Calculated properties

In the lab, unstrained HfO2 (P21/c) shows a highest zone-centre phonon of 773 cm⁻¹ (Raman scattering). PBEsol gives t-HfO₂ ((100) biaxial strain, ε = -1.2%) (remark: without LO-TO splitting) a highest optical phonon frequency at Γ of 682 cm⁻¹.

PBE gives ZrTi (Pm-3m) (at 10 GPa) (remark: without LO-TO splitting) a highest optical phonon frequency at Γ of 223 cm⁻¹.

optB86b-vdW predicts that B32 LiGa (remark: without LO-TO splitting) has a highest optical phonon frequency at Γ of 359 cm⁻¹.

When GaN (F-43m) at ambient pressure is measured, the highest zone-centre phonon is 552 cm⁻¹. LAK predicts that zinc-blende GaN (F-43m) (at 3 GPa) (remark: without LO-TO splitting) has a highest optical phonon frequency at Γ of 563 cm⁻¹.

SCAN gives rock-salt CrC (remark: without LO-TO splitting) a highest optical phonon frequency at Γ of 466 cm⁻¹.

PBEsol predicts that CdHgSSe (R3m) (remark: without LO-TO splitting) has a highest optical phonon frequency at Γ of 257 cm⁻¹.

PET-OMat-S (machine-learned potential) gives tetragonal YScN₂ (P4/mmm) (-1.5% uniaxial deformation along [100]) (remark: without LO-TO splitting) a highest optical phonon frequency at Γ of 506 cm⁻¹.

LDA gives K2TaNbO6 (P4/mmm) (remark: without LO-TO splitting) a highest optical phonon frequency at Γ of 849 cm⁻¹.

PBEsol gives tetragonal HfZrO₄ (I4̄m2) (remark: without LO-TO splitting) a highest optical phonon frequency at Γ of 638 cm⁻¹.

In experiments on unstrained GaAs (F-43m), the highest zone-centre phonon is 269.1 cm⁻¹ (polycrystal, 295 K, micro-Raman). GFN1-xTB (tight binding) predicts that zinc-blende GaAs (F-43m) (+0.8% uniaxial strain along [110]) (remark: without LO-TO splitting) has a highest optical phonon frequency at Γ of 213 cm⁻¹.

SevenNet-0 (machine-learned potential) gives monoclinic TiCu (C2/m) (remark: without LO-TO splitting) a highest optical phonon frequency at Γ of 254 cm⁻¹.

MACE-MPA-0 (machine-learned potential) predicts that tetragonal VFeN₂ (P4̄m2) (remark: without LO-TO splitting) has a highest optical phonon frequency at Γ of 405 cm⁻¹.

PET-OMat-S (machine-learned potential) predicts that monoclinic Ge₃Si₅ (Cm) (-1.5% uniaxial deformation along [100]) (remark: without LO-TO splitting) has a highest optical phonon frequency at Γ of 483 cm⁻¹.

PET-OMAD-S+D3(BJ) (machine-learned potential) gives rhombohedral HgZnSeTe (R3m) (remark: without LO-TO splitting) a highest optical phonon frequency at Γ of 218 cm⁻¹.

PBE predicts that trigonal MgZn₂O₃ (P3̄m1) (external pressure of 9 GPa) (remark: without LO-TO splitting) has a highest optical phonon frequency at Γ of 577 cm⁻¹.

PBE predicts that GeTiO4 (F-43m) (remark: without LO-TO splitting) has a highest optical phonon frequency at Γ of 994 cm⁻¹.